Calculated properties

Calculations on SnGe₂(010) surface in Imm2 (H-terminated 6.4 Å slab) with PBE yield a γ (relative to bulk and molecular H₂) of 0.427 J/m2.
With LDA, we obtain for the (101) surface of ThCr2Si2-type BaRh2As2 in I4/mmm (11.5 Å film) a N(E) within ~0.2 eV of EF of 0.542 states/eV per atom.
With HSE06@PBE, we obtain for monoclinic ZrO₂(010) surface (7.9 Å thick) a calculated smallest direct gap of 3.583 eV. Experimentally, bulk ZrO2 (monoclinic, P21/c) has a smallest direct gap of 5.3 eV (electron energy loss spectroscopy).
Calculations on a sheet of InS in P63/mmc (1 layer) with MACE-MPA-0+D3(BJ) (machine-learned potential) yield an E_form of -0.55 eV atom⁻¹.
Calculations on HfWO₄ in Pc with PBE yield a Hf–neighbour distance averaged over the 7 closest atoms of 2.143 angstrom and a W–neighbour distance averaged over the 7 closest atoms of 2.096 angstrom.
Calculations on a neutral Se antisite on the S site in MoSSe in P6̄m2 (24-atom supercell at +2% (0001) epitaxial strain) with rev-vdW-DF2 yield an average displacement of first-nearest-neighbor atoms away from the defect site of 0.028 angstrom and a maximum host-atom displacement of 0.028 angstrom.
With PBE, we obtain for TiVSi₄(110) surface in F222 (8.1 Å thick) a surface energy of 2.30 J/m2.
Calculations on the (111) surface of L12 Pt3Mn in Pm-3m (6.8 Å film) with WC (remark: doubtful: it includes the strain energy of another functional's geometry) yield a surface energy of 2.02 J/m2.
Calculations on a Hg-for-In substitution in zinc-blende InP (substituted fraction x = 1/16) with LDA yield a calculated gap between the highest occupied and lowest unoccupied levels of 0.000 eV.
With HSE06@PBE, we obtain for chalcopyrite AgInS₂(110) surface in I4̄2d (8.2 Å thick) a calculated smallest direct gap of 2.207 eV. Measurements on bulk AgInS2 (chalcopyrite, I-42d) find a band gap of 1.9 eV.
With PBE, we obtain for ilmenite-type LiTaO₃(0001) surface (4.8 Å thick) a CBM depth below vacuum of 2.09 eV.
Calculations on HfPtS₄ in P2/m with GLLB-SC yield a hole effective mass (harmonic mean over directions) of 0.570 m₀.
Calculations on Re₃Ir(100) surface in I4/mmm (7.7 Å thick) with PBEsol yield a N(E) within ~0.2 eV of EF of 1.019 states/eV per atom.
Calculations on a neutral Hg monovacancy (site 5 of 6) in Hg₆Se₅Te in P3m1 (cell size N_atoms = 36) with r²SCAN+D3(BJ)-ATM (remark: doubtful) yield a cell spin magnetic moment of 0.302 Bohr magnetons and a largest local spin magnetic moment μ_spin of 0.032 Bohr magnetons.
With PBE, we obtain for Ta₃Ge₄Si₂ in C222 a N(E) within ~0.2 eV of EF of 0.372 states/eV per atom.
With PBE, we obtain for the (010) surface of orthorhombic ZnGeN2 in Pna21 (16.2 Å film) a surface energy of 1.56 J/m2.
Calculations on SnSi₅Ge₆ in Pm with GFN1-xTB (tight binding) (remark: doubtful: the gap is so narrow that the bands may be inverted) yield an electron band mass of 0.34 m₀.
Calculations on a neutral P-on-Ga antisite (next to 3 P and 1 Sb) in Ga2Al2PSb3 in R3m (32-atom cell) with PBEsol yield a N(E) within ~0.4 eV of EF of 0.085 states/eV per atom.
With LDA, we obtain for a neutral Hf monovacancy in HfTiIr₂Si₄ in Pm (cell size N_atoms = 32) a N(E) within ~0.4 eV of EF of 0.514 states/eV per atom.
With LDA, we obtain for a sheet of In2Ga4SeS5 (remark: doubtful) an ionization potential (IP) of 6.21 eV.
Calculations on a 2D sheet of SnGeSe₂ with revTPSS yield a CBM depth below vacuum of 3.27 eV.
Calculations on the (10-10) surface of Li3Al2GaO6 in P31m (13.9 Å film) with HSE06@PBE yield an ionization potential (IP) of 7.19 eV.
With PBE0@PBE, we obtain for the (001) surface of LaSbO4 in Pbcn (7.7 Å film) a calculated VBM–CBM gap of 4.65 eV.
With rev-vdW-DF2, we obtain for a neutral Te vacancy (site 2 of 4) in WMo3Te8 in P-6m2 (36-atom cell) a cell spin magnetic moment of 1.997 Bohr magnetons and a largest local spin magnetic moment μ_spin of 0.579 Bohr magnetons.